Computed values

Compound	Symmetry	Case	Theory	Remark	Result	expt.
HfZrV₂S₈	C2/m, #12	-	DFT-LDA	-	density of electronic states g(E) within roughly 0.4 eV on either side of the Fermi level 0.560 states/eV per atom; spin polarisation in the vicinity of the Fermi level 39.76 %; largest atomic spin magnetic moment 0.658 μ_B	-
LiCrSSe(11-20)	R3m, #160	3.6 Å film	DFT (PBE)	-	magnetic moment 0.75 Bohr magnetons per atom	-
beta-MgCl₂	-	atomically thin sheet, 1 layer	DFT-LDA	doubtful: it includes the strain energy of another functional's geometry	formation energy per atom -2.06 eV/atom	-
orthorhombic CaCl2	Pnnm	(010) surface, 19.2 Å film	LAK	doubtful: it includes the strain energy of another functional's geometry	E_surf 0.39 J/m2	-
In₂SeS(100)	Pmn2₁, #31	8.1 Å film	MS2	-	EA 4.37 eV	-
ZnSiAsSb	R3m, #160	neutral As vacancy (VAs), 28-atom cell	optB88-vdW	-	density of electronic states g(E) within roughly 0.4 eV on either side of the Fermi level 0.158 states/eV per atom	-
Ga₂Ta₃	P4/mbm, #127	-	optB88-vdW	doubtful: it includes the strain energy of another functional's geometry	formation energy per atom -0.19 eV/atom	-
NaLiPt₄	F-43m, #216	neutral Na vacancy (VNa), 24-atom cell, from the pure elements	SCAN	doubtful: it includes the strain energy of another functional's geometry	formation enthalpy 2.73 eV	-
ZnSnO₃(001)	C2/m, #12	6.0 Å film	DFT (PBE)	-	E_surf 0.62 J/m2	-
Ni₆GeAl	P4/mmm, #123	-	DFT (PBE)	-	V/N 11.4 Å3/atom	-
zinc-blende GdO	-	Zr substituting for Gd (ZrGd), 1 in 16	HSEsol	-	largest atomic spin magnetic moment 6.985 μ_B	-
Ga₄AlAs₅	R3m, #160	neutral Ga-on-Al antisite (GaAl), 40-atom cell, from the pure elements	r2SCAN meta-GGA	doubtful	formation enthalpy 0.35 eV	-
B19 TiPt(100)	-	11.6 Å film	r2SCAN meta-GGA	-	vacuum work function 4.26 eV	-
MgRuSn₄	I4/mcm, #140	-	DFT (PBE)	-	density of electronic states g(E) within roughly 0.4 eV on either side of the Fermi level 0.237 states/eV per atom	-
NiAs-type NiBi	-	Sb substituting for Bi (SbBi), 6.25% Sb	rev-vdW-DF2	-	density of electronic states g(E) within roughly 0.4 eV on either side of the Fermi level 0.620 states/eV per atom	-
NiMoP₂	P6₃/mmc, #194	Mn substituting for Mo (MnMo), 1 in 8	DFT (PBE)	-	density of electronic states g(E) within roughly 0.4 eV on either side of the Fermi level 0.377 states/eV per atom; spin polarisation in the vicinity of the Fermi level 7.55 %; largest atomic spin magnetic moment 1.852 μ_B	-
IrSbS	Pmn21	(100) surface, 7.7 Å film	DFT-LDA	-	mean nearest-neighbour distance 2.341 Å; film thickness measured between the outermost atomic centers 5.920 Å; separation of the closest pair of atoms 2.195 Å	-
fcc Co(111)	-	12.0 Å film	DFT (PBE)	doubtful: it includes the strain energy of another functional's geometry	E_surf 2.04 J/m2	Co (Fm-3m): mean surface energy 2.282 J/m² (high temperature, near melting point)
rhombohedral BiI₃	-	atomically thin sheet, 1 layer	HSE06+D3(BJ)	doubtful: the k-points may have missed a band edge, or a crossing of bands	ionization potential 7.09 eV	BiI3 (R-3): ionisation energy 6 eV (film, ultraviolet photoelectron spectroscopy)
MgZn3O4	P3m1	-	HSE03	-	theoretical largest eigenvalue gap in the neighborhood of the Fermi level 2.557 eV; theoretical energy gap between occupied and unoccupied states 2.557 eV	MgZn3O4 (alloy, P63mc): band gap 3.83 eV (film, optical absorption)
Mg₂Cd₂ZnHgTe₆	C2, #5	-	DFT-LDA	-	theoretical largest eigenvalue gap in the neighborhood of the Fermi level 0.895 eV; theoretical energy gap between occupied and unoccupied states 0.895 eV	-
In₂AlP₂Sb	I-4m2, #119	Ge substituting for In (GeIn), 1 in 10	DFT (PBE)	doubtful	substitution energy 0.78 eV	-
BiSbSeTe₂(010)	Cm, #8	8.5 Å film	TPSS	-	ionization potential 4.66 eV	-
rhombohedral BaTiO₃	-	N substituting for O (NO), 1 in 21	r²SCAN+rVV10	doubtful: it includes the strain energy of another functional's geometry	substitution energy 5.20 eV	-
hexagonal PtPb	-	-	DFT (PBEsol)	-	formation energy per atom -0.23 eV/atom	formation enthalpy -69 kJ/mol (give or take 0.034, by direct synthesis calorimetry)
Hg₂Sb₂Se₅S	-	atomically thin sheet	PBEsol+D3	-	m_h* (harmonic average over directions) 0.232 m_0	-
tetragonal WSi₂(110)	I4/mmm, #139	9.1 Å film	DFT (PBEsol)	-	density of electronic states g(E) within roughly 0.2 eV on either side of the Fermi level 0.483 states/eV per atom	-
Al₄N₂SbP	Pm, #6	-	r2SCAN meta-GGA	-	mean P–neighbor distance (4 nearest neighbors) 2.398 Å; mean Sb–neighbor distance (4 nearest neighbors) 2.592 Å	-
CdZnO₂	P3m1, #156	under -2.4% of biaxial strain in the (0001) plane (on the ordered crystal's own axes)	DFT (PBEsol)	-	lattice parameter a 3.292 Å; lattice parameter c 5.758 Å	-
Fe3Ge	-	(111) film, about 8 Å thick	DFT (PBEsol)	-	lattice parameter a 5.087 Å; mean nearest-neighbour distance 2.497 Å; thickness between the outermost atoms 6.649 Å	-
Al₇InSb₇As	Cm, #8	-	PET-OMAD-S (machine-learned potential)	-	formation energy per atom -0.14 eV/atom	-
orthorhombic TiNiSi(001)	-	10.4 Å film	DFT (PBEsol)	-	vacuum work function 4.01 eV	-